{"formula": "FeCo2PtNi4", "sg": "P-4m2", "xc": "EAM (force field)", "lowest optical phonon at the zone centre (negative if imaginary) [cm⁻¹]": 116.0}
{"formula": "B3 aluminium arsenide", "xc": "TASK", "calculated smallest direct gap [eV]": 3.481, "measured": "smallest direct gap 2.95 eV (cubic)"}
{"formula": "ordered Sn₀.₅Ge₀.₅SSe", "sg": "No. 6", "case": "+2.4% uniaxial strain along [001], other dimensions held", "xc": "B3LYP", "calculated band gap [eV]": 1.32}
{"formula": "AlBP₂", "sg": "No. 1", "case": "P1 order", "xc": "DFT-PBEsol", "density [g/cm³]": 2.623, "mean distance to the nearest neighbour [Å]": 2.077, "lattice constant a [Å]": 6.758, "lattice constant b [Å]": 6.921, "lattice constant c [Å]": 7.053}
{"formula": "HfSiP2Br2", "sg": "Pm", "case": "at 0.5 GPa", "xc": "r2SCAN+D3(BJ)", "volume [Å³ per atom]": 25.3}
{"formula": "Ba2SiO4", "sg": "Pnma", "case": "at 6 GPa", "xc": "r2SCAN+D3(BJ)", "volume [Å³ per atom]": 14.8, "measured": "Ba2SiO4 (Pnma) at ambient pressure: volume 15.84 Å³/atom (diffraction)"}
{"formula": "Pt2GeSi", "sg": "P21/m", "xc": "DFT-PBEsol", "density of states within about 0.2 eV of the Fermi level [states/eV per atom]": 0.244}
{"formula": "VTiO₄", "sg": "No. 113", "xc": "SevenNet-l3i5 (machine-learned potential)", "volume [Å³ per atom]": 10.5}
{"formula": "SnAl₂MgO₆", "sg": "No. 155", "xc": "MACE-MPA-0+D3(BJ) (machine-learned potential)", "formation energy [eV per atom]": -2.63}
{"formula": "cuprite (dicopper oxide)", "case": "+2.4% biaxial strain in the (001) plane, other dimensions held", "xc": "DFT-r2SCAN", "electron effective mass [electron masses]": 0.90, "measured": "unstrained Cu2O (cuprite, Pn-3m): electron mass 0.99 m_e (polaron mass, uncorrected)"}
{"formula": "Sn₈Cu₅Au₃", "sg": "No. 6", "case": "+2% uniaxial strain along [001]", "xc": "WC", "density of states within about 0.4 eV of the Fermi level [states/eV per atom]": 0.326}
{"formula": "wurtzite indium monoarsenide", "case": "+2% uniaxial strain along [1-100]", "xc": "GFN1-xTB (tight binding)", "lowest optical phonon at the zone centre (negative if imaginary) [cm⁻¹]": 14.87}
{"formula": "ordered Ge₁.₅Si₁.₅N₄", "sg": "No. 5", "xc": "DFT-PBEsol", "lattice constant a [Å]": 9.366, "lattice constant b [Å]": 6.638, "lattice constant c [Å]": 6.577, "density [g/cm³]": 4.714, "mean distance to the nearest neighbour [Å]": 1.763, "β of the conventional cell [°]": 134.5}
{"formula": "PbAl2ZrO6", "sg": "I-42m", "case": "at 10 GPa", "xc": "DFT-PBE", "lattice constant a [Å]": 5.177, "lattice constant c [Å]": 7.557, "density [g/cm³]": 7.353, "mean distance to the nearest neighbour [Å]": 1.984, "mean distance from the Zr site to its 4 nearest neighbours [Å]": 2.123}
{"formula": "ordered Sn₀.₅Si₀.₅O₂", "sg": "No. 47", "case": "at 20 GPa", "xc": "GW (G0W0@PBE)", "calculated smallest direct gap [eV]": 4.913}
{"formula": "FeRuSc₂O₆", "sg": "No. 146", "xc": "DFT-PBE", "density of states within about 0.2 eV of the Fermi level [states/eV per atom]": 0.486, "spin polarisation near the Fermi level [%]": 65.97, "largest spin moment on one atom [μB]": 3.823}
{"formula": "ordered ZrSSe₀.₅Te₀.₅", "case": "sheet", "xc": "DFT-PBE", "remark": "doubtful", "electron affinity [eV]": 5.00}
{"formula": "δ-tungsten monocarbide", "xc": "PET-OMat-S (machine-learned potential)", "lowest optical phonon at the zone centre (negative if imaginary) [cm⁻¹]": 565.9}
{"formula": "ordered Hf₀.₅Zr₀.₅WMo", "sg": "No. 44", "case": "+2.25% biaxial strain in the (001) plane, other dimensions held", "xc": "PBE+SOC", "density of states within about 0.2 eV of the Fermi level [states/eV per atom]": 0.515}
{"formula": "scandium orthoniobate", "sg": "No. 65", "case": "+4.5% shear strain between [001] and [100]", "xc": "DFT-HSE06", "calculated smallest direct gap [eV]": 3.554, "measured": "unstrained ScNbO4 (monoclinic wolframite-type, P2/c): band gap 4.8 eV (powder, UV-vis diffuse reflectance)"}
{"formula": "InZn4VO7", "sg": "P63/mmc", "xc": "PBE+U", "largest spin moment on one atom [μB]": 1.890}
{"formula": "SnSi₄C₃Ge₂", "sg": "No. 119", "xc": "DFT-PBEsol", "volume [Å³ per atom]": 15.2}
{"formula": "Ru₃Ta₃Nb₂", "sg": "No. 166", "case": "at 12 GPa", "xc": "DFT-PBE", "lattice constant a [Å]": 5.882, "lattice constant c [Å]": 12.79, "density [g/cm³]": 13.41, "mean distance to the nearest neighbour [Å]": 2.725, "shortest distance from Ta to its first shell of neighbours [Å]": 2.725, "longest distance from Ta to its first shell of neighbours [Å]": 2.941}
{"formula": "MgTiO3", "sg": "C2/m", "case": "+3% biaxial strain in the (001) plane, other dimensions held", "xc": "DFT-r2SCAN", "mean distance to the nearest neighbour [Å]": 1.922, "shortest distance from O to its first shell of neighbours [Å]": 1.777, "longest distance from O to its first shell of neighbours [Å]": 2.441}